DFT results

Sc2Pd3Pt (R-3m) | HSE06 hybrid DFT | cell volume per atom: 17.2 A^3/atom
Mg-Y-Rh compound MgY2Rh2 (Immm), at 1.5 GPa | PBEsol+DMFT | largest long-lived d-shell local moment in the paramagnetic state: 0.031 μB | largest instantaneous d-electron local moment: 1.124 μB | quasiparticle mass enhancement factor m*/mb: 1.032
ordered ZrS1.25Te0.75 (P3m1) | r²SCAN+D3(BJ) (remark: without LO-TO splitting) | highest phonon wavenumber at q = 0 (without LO–TO splitting): 331 cm⁻¹
La-Cd-Cu compound La2CdCu (P4/mmm) | DFT-LDA | frequency of the lowest Γ-point optical mode (negative values denote imaginary frequencies): 73.43 cm⁻¹
NaRbSe (P4/nmm) | HSE06 hybrid DFT | ΔHf: -0.92 eV atom⁻¹
WNbC (P-3m1) | PET-MAD-S 1.6 (machine-learned potential) | bulk modulus B: 264 GPa
Ni-Cu compound Ni3Cu (P4/mmm) | MS2 | theoretical band gap Eg: 0.00 eV
ordered Mg0.5Hg0.5S (P-4m2) | DFT (PBEsol) | cell volume per atom: 23.9 A^3/atom
Mg-Nb-Ni compound MgNbNi2 (P4/mmm) | r2SCAN meta-GGA (remark: doubtful) | near-Fermi-level density of states (DOS, window half-width ≈ 0.2 eV): 0.591 states/eV per atom | avg. Fermi velocity vF: 3.900 10⁵ m/s
Al3GaN2As2 (Amm2) | v2-sregTM | near-Fermi-level density of states (DOS, window half-width ≈ 0.4 eV): 0.160 states/eV per atom
orthorhombic barium disilicide (Pnma), +1.6% biaxial strain in the (010) plane, other dimensions held | DFT (PBEsol) (remark: without LO-TO splitting) | highest phonon wavenumber at q = 0 (without LO–TO splitting): 481 cm⁻¹; vs measured: BaSi2 (orthorhombic, Pnma): highest zone-centre phonon 486 cm⁻¹ (film, Raman microscopy)
cadmium yttrium bismuth oxide Cd2YBiO6 (R3) | r2SCAN meta-GGA | ε(0): 15.7
Al4AsS3 (I4/mmm) | SevenNet-0 (machine-learned potential) | frequency of the lowest Γ-point optical mode (negative values denote imaginary frequencies): -161.9 cm⁻¹
CdZn2S2Se (C222), +1.5% biaxial strain in the (001) plane, other dimensions held | HSE06 hybrid DFT | mean NN distance: 2.460 angstrom | shortest Cd nearest-neighbour distance: 2.595 angstrom | maximum distance from Cd to its first-shell neighbors: 2.595 angstrom
MoSbBi (I4/mmm) | r²SCAN+rVV10 | near-Fermi-level density of states (DOS, window half-width ≈ 0.2 eV): 0.505 states/eV per atom
YInSSe (R3m) | DFT (PBEsol) | cell volume per atom: 26.1 A^3/atom
GaAl2PSb2 (P3m1), +3.6% biaxial strain in the (0001) plane, other dimensions held | r2SCAN meta-GGA | strain energy per atom: 28.16 meV per atom | mean in-plane stress σ∥ (positive = tensile): 4.420 GPa
indium monosulfide (Pnnm), -0.5% biaxial strain in the (100) plane | r2SCAN meta-GGA (remark: without LO-TO splitting) | highest phonon wavenumber at q = 0 (without LO–TO splitting): 341 cm⁻¹; vs measured: unstrained InS (Pnnm): highest zone-centre phonon 317.6 cm⁻¹ (single crystal, 300 K, Raman scattering)
Be-Zn compound Be5Zn (F-43m) | DFT (PBEsol) | ΔHf: 0.06 eV atom⁻¹
rubidium vanadium chloride RbVCl3 (P63/mmc) | mTASK (remark: not the ground state; doubtful: the result may owe much to the strain of another method's geometry) | theoretical band gap Eg: 1.67 eV
Ca-La-In compound CaLaIn4 (Imm2), -2% uniaxial strain along [100] | r2SCAN meta-GGA | near-Fermi-level density of states (DOS, window half-width ≈ 0.2 eV): 0.495 states/eV per atom | strain energy per atom: 2.478 meV per atom | uniaxial stress (+ tensile, − compressive): -1.463 GPa
Pb4Te2BrCl3 (Cm) | rVV10 | me*: 0.23 m₀
Cu-Al compound Cu7Al (Fm-3m), on the lattice of Rh7Al | PET-OMat-S (machine-learned potential) | frequency of the lowest Γ-point optical mode (negative values denote imaginary frequencies): 78.66 cm⁻¹
Ga2Al4P3Sb3 (P-4m2) | r2SCAN meta-GGA | a: 4.107 angstrom | lattice constant c: 17.47 angstrom | volumetric mass density: 3.977 g/cm3 | mean NN distance: 2.474 angstrom
Ga3PAsSb (Cm) | HSE06 hybrid DFT | ΔHf: -0.35 eV atom⁻¹
Co-Pt compound CoPt2 (Immm) | HSE06 hybrid DFT | frequency of the lowest Γ-point optical mode (negative values denote imaginary frequencies): 92.62 cm⁻¹
Cs2H2S (I4/mmm) | HSE06 hybrid DFT | theoretical minimum direct band gap: 3.727 eV
YInO2S (P4mm) | DFT (PBEsol) | ΔHf: -2.26 eV atom⁻¹
nickel carbodiimide (R-3m) | r²SCAN+rVV10 | total magnetic moment per atom: 0.00 μ_B/atom
In4GaP3As2 (Imm2) | HSE06 hybrid DFT | me*: 0.06 m₀
Y-Ru-Ni compound Y2RuNi (P4/mmm) | r2SCAN meta-GGA | near-Fermi-level density of states (DOS, window half-width ≈ 0.4 eV): 0.446 states/eV per atom
ordered MgS0.5Te0.5 (I-42d), at 3 GPa | vdW-DF3-opt2 | theoretical band gap Eg: 2.67 eV